First-principles data

| formula | space group | system | method | result | experiment |
|---|---|---|---|---|---|
| CrPt6Cu | Fm-3m | at 6 GPa | PBEsol+DMFT | calculated band gap 0.00 eV | - |
| W₃VO₈ | Pmmn | - | DFT (LDA) | calculated band gap 0.00 eV | - |
| Al₃CuAs₂Se₂ | P-4m2 | - | DFT-PBEsol | bulk modulus 73 GPa | - |
| iron distannide (FeSn₂) | I4/mcm | - | WC | density of states within about 0.2 eV of the Fermi level 0.523 states/eV per atom; spin polarisation near the Fermi level -22.93 %; largest spin moment on one atom 1.559 μB | ordered moment = 1.7 μB (for Fe, at 5 K) |
| ordered GaTe₀.₂₅Se₀.₂₅S₀.₅ | - | 2D slab, uniaxial ε = -1.5% along the shortest lattice translation | DFT-PBEsol | hole mass (harmonic mean over directions) 0.204 m_e; energy relative to the unstrained cell 1.730 meV/atom; uniaxial stress, positive in tension -1.152 N/m | - |
| ZnNiZrSi₂ | I-4m2 | - | DFT-PBEsol | lowest optical phonon at the zone centre (negative if imaginary) 146.2 cm⁻¹ | - |
| SrLiSeF | P4/nmm | - | DFT-PBEsol | energy of formation -2.49 eV/atom | - |
| PbSnMo₆ | P4/mmm | - | PET-MAD-S 1.6 (machine-learned potential) | volume 16.9 Å³/atom | - |
| Ag4SiGeS6 | Cm | - | PET-OMat-S+D3(BJ) (machine-learned potential) | volume 21.2 Å³/atom | - |
| CrMo₂ZrN₄ | P3m1 | - | MACE-MPA-0 (machine-learned potential) | energy of formation -0.55 eV/atom | - |
| Al₃In₃P₂As₄ | P3m1 | - | MS1 | onset of strong absorption (10 per μm) 2.350 eV; reflectance at 589 nm 32.06 %; refractive index at 589 nm 3.589; extinction coefficient at 589 nm 0.263; refractive index at 193 nm 1.344; extinction coefficient at 193 nm 2.588 | - |
| silver aluminum telluride (AgAlTe₂) | I-42d | - | PET-OMat-S (machine-learned potential) | bulk modulus 42 GPa | - |